DFT results

At the HSE06 level, Zr8W in I4/mmm shows a density of states within about 0.2 eV of the Fermi level of 1.263 states/eV per atom. At the HSE06 level, kesterite CdCu2GeSe4 (on the lattice of MgCu2GeSe4) shows a calculated band gap of 1.1 eV. Experiment gives unstrained CdCu2GeSe4 (I-42m) a band gap of 1.29 eV (300 K). At the PBEsol level, InAl2P2Bi in Imm2 (on the lattice of InAl2P2Sb) shows a density of states within about 0.2 eV of the Fermi level of 0.039 states/eV per atom. According to TPSS, CaCrO2 in P4/mmm (remark: not the ground state) has a density of states within about 0.2 eV of the Fermi level of 0.540 states/eV per atom, a mean Fermi velocity of 2.544 10⁵ m/s and a largest spin moment on one atom of 2.720 μB.